With DFT-PBEsol, we obtain for MgPtMnO4 (space group Imma) (spins ferromagnetic) a largest single-site spin moment (m_max) of 3.548 μ_B.
With LAK, we obtain for FePbGeTaO6 (space group F-43m, cubic) a largest single-site spin moment (m_max) of 4.196 μ_B.
Calculations on Ca3MnGe2O8 (space group C2/c) with PBE+U yield a largest single-site spin moment (m_max) of 4.620 μ_B.
Calculations on Ba2Sc2MnO6 (barium scandium manganese oxide) (space group I4/mmm, tetragonal) with rSCAN yield a largest single-site spin moment (m_max) of 3.680 μ_B.
With PBE+U, we obtain for Ni2InSb3O8 (space group Ama2, orthorhombic) a largest single-site spin moment (m_max) of 1.790 μ_B.
With DFT-PBE, we obtain for sodium manganese(III) oxide (space group P-1, triclinic) (biaxially strained by -2% in the (001) plane) a largest single-site spin moment (m_max) of 3.750 μ_B. Experimentally, unstrained NaMnO2 (P-1) has an ordered moment of 2.92 μB (for Mn, neutron powder diffraction).
Calculations on Sr2Mn2Ni5F18 (strontium manganese nickel fluoride) (space group P-1, triclinic) with PBE+U yield a largest single-site spin moment (m_max) of 4.670 μ_B.
Calculations on Ti4CrMoN6 (titanium chromium molybdenum nitride) (space group C2/m, monoclinic) (uniaxially strained by +3.6% along [100]) with DFT-HSE06 yield a largest single-site spin moment (m_max) of 2.321 μ_B.
Calculations on R-phase bismuth iron oxide (biaxially strained by +1.2% in the (0001) plane) with DFT-PBEsol yield a largest single-site spin moment (m_max) of 3.627 μ_B, an E(ε) − E(0) of 3.045 meV/atom and an average in-plane stress (tensile positive) of 3.600 GPa. Experimentally, unstrained BiFeO3 (R3c) has an ordered moment of 3.75 μB (for Fe).
Calculations on Na5AgMn3O6 (sodium silver manganese oxide) (space group C2/c, monoclinic) with DFT-r2SCAN yield a largest single-site spin moment (m_max) of 4.380 μ_B.
Calculations on Li3Co4BiO8 (lithium cobalt bismuth oxide) (space group C2/m, monoclinic) with DFT-r2SCAN yield a largest single-site spin moment (m_max) of 2.610 μ_B.
With HSEsol, we obtain for RuNbO4 (ruthenium niobium oxide) (space group Cmmm, orthorhombic) (uniaxially strained by -0.8% along [100]) a largest single-site spin moment (m_max) of 0.717 μ_B.